formula  space group  system  functional  remark  result  observed
MnKAs  P4/nmm, No. 129  at 4.5 GPa  BLYP  -  calculated band-gap energy 0.00 eV  -
Hf2ZrSnS8  P1  -  r2SCAN+D3(BJ)  -  average volume per atom 22.7 Å^3/atom  -
NiZn7  Fm-3m, No. 225  -  PBEsol  -  lowest ω_opt(Γ) (< 0 if imaginary) 103.6 1/cm  -
CoCr8  I4/mmm, No. 139  -  MACE-MPA-0 (machine-learned potential)  -  B0 177 GPa  -
MoCrP2  P-6m2, No. 187  P-6m2 order with 6% unlike pairs  PBEsol  -  formation energy per atom -0.65 eV per atom  -
Ga5CoY  P4/mmm, No. 123  on the lattice of UCoGa5  HISS  -  calculated band-gap energy 0.00 eV  unstrained Ga5CoY (P4/mmm): band gap = 0 eV (a metal, no gap)
Hf2GaN  R-3m  -  optB88-vdW  -  calculated band-gap energy 0.00 eV  -
Y3Mg2  P4/mmm, No. 123  at 1.5 GPa  PBEsol  -  average volume per atom 26.6 Å^3/atom  -
SnAsS3  C2/m, No. 12  -  HSE06  doubtful  589 nm extinction coefficient 0.003; optical constant n at 193 nm 1.685  -
FeGa2Ag3SeS5  P1, No. 1  -  r2SCAN  -  formation energy per atom -0.53 eV per atom  -
In2ZnRh4Fe  P4/mmm, No. 123  -  PBEsol+DMFT  -  calculated band-gap energy 0.00 eV  -
SnPbTi4  P-6m2, No. 187  -  vdW-DF3-opt1  -  average volume per atom 18.2 Å^3/atom  -
C8H4N2  P21/c  at 0.5 GPa  r2SCAN+D3(BJ)  -  calculated band-gap energy 3.35 eV  -
GaSnBr5  Immm, No. 71  -  PBEsol  -  average volume per atom 32.7 Å^3/atom  -
magnesium hydride  Pnma, No. 62  -  HSE06  -  calculated band-gap energy 2.84 eV  -
Ni8Fe2Mn  C2/m, No. 12  +2.4% uniaxial strain along [100]  PBEsol  -  distance from iron to the furthest atom in its first coordination sphere 2.545 Å; average transverse strain -0.739 %  -
C3H5N3O8  Cmc21  -  r2SCAN+D3(BJ)  doubtful  electron effective mass m* 6.68 mₑ  -
Hf3TiS8  R-3m  -  r2SCAN+D3(BJ)  -  calculated minimum direct energy gap 0.881 eV  -
MoW2  Cmcm, No. 63  +2.4% biaxial strain in the (001) plane, other dimensions held  PBEsol  -  electronic DOS in a window of about ±0.2 eV centered on the Fermi energy 0.522 states/eV per atom; strain-induced change in total energy 37.47 meV per atom; mean in-plane normal stress in the tension-positive convention 15.06 GPa  -
PtTi2HfSe8  P2/m, No. 10  +3.6% shear strain between [100] and [010]  HSE06  doubtful  calculated band-gap energy 0.30 eV  -
Cu2TlRbF6  I422, No. 97  at 4 GPa  PBEsol  -  electronic DOS in a window of about ±0.2 eV centered on the Fermi energy 0.321 states/eV per atom  -
Ti3SnPb2O9  Cmmm, No. 65  -  LAK  -  calculated band-gap energy 1.78 eV  -
SnSi2  P6/mmm, No. 191  -  GFN1-xTB (tight binding)  doubtful: it relaxed to a cell whose proportions differ from the given one's by over 8%  structural energy difference relative to the C2/m form 288.4 meV per atom  -
Ir3Pt2Ni  C2/m  -  HSE06  -  formation energy per atom 0.07 eV per atom  -
anatase titania  I4_1/amd, No. 141  -  MS1  -  formation energy per atom -3.24 eV per atom  formation enthalpy = -933.03 kJ/mol (anatase, 298 K)
IrKTe2  P-3m1, No. 164  -  PBEsol  -  average volume per atom 27.6 Å^3/atom  -
B3AlP4  Amm2, No. 38  -  PET-OMat-S (machine-learned potential)  -  B0 123 GPa  -
antimony pentachloride  P2_1/c, No. 14  at 2 GPa  rVV10  without LO-TO splitting  highest phonon wavenumber at q = 0 (without LO–TO splitting) 358 1/cm  -
Zn3Cd3Se5Te  P3m1, No. 156  +1.6% biaxial strain in the (0001) plane, other dimensions held  r2SCAN  -  strain-induced change in total energy 4.523 meV per atom; mean in-plane normal stress in the tension-positive convention 1.806 GPa  -
KInF3  R-3  -  r2SCAN  -  calculated band-gap energy 3.31 eV  -
Ni4VHfSi4  Cmmm, No. 65  -  r2SCAN  doubtful: a missing or small moment may come from starting with too little spin, or none  crystal density 7.475 g/cm³; mean NN distance 2.348 Å; lattice constant a 5.101 Å; unit cell dimension b 9.858 Å; lattice parameter c 5.094 Å; average distance from the V site to its 16 nearest neighbors 2.922 Å  -
nickel monosilicide  C2/m, No. 12  -  HSE06  -  average volume per atom 11.8 Å^3/atom  NiSi (Pnma): volume = 12.15 Å³/atom (diffraction)